crystal, symmetry, experimental value, theory, BTE-calculated LTC along the a axis at 300 K using r2SCAN [W/mK], b-axis lattice thermal conductivity at 300 K from the Boltzmann transport equation with r2SCAN [W/mK], c-axis κ_lat at 300 K from first-principles Boltzmann transport (r²SCAN) [W/mK], "phonon mean-free-path at a normalised accumulated thermal conductivity of 0.5 at 300 K (Peierls–Boltzmann equation, r²SCAN) [nm]", "isotopically pure average lattice thermal conductivity at 300 K (r2SCAN, BTE) [W/mK]", r2SCAN BTE 4ph share of heat-carrying phonon scattering at T = 300 K [%]
Ca2HoTaO6, P21/c, -, r2SCAN, 3.04, 2.97, 3.15, 25.9, 3.13, 14.1
orthorhombic indium vanadate, -, -, r2SCAN, 14.84, 9.22, 11.37, 79.5, 11.82, 7.0
h-gallium telluride, -, "GaTe (C2/m): thermal conductivity = 8 W/(m K) (single crystal, 300 K, laser flash)", r2SCAN+rVV10, 17.92, 17.92, 1.79, 127.7, 13.20, 13.4
CdGeAsP, #24, -, r2SCAN+rVV10, 8.37, 8.73, 7.60, 226.7, 8.39, 13.5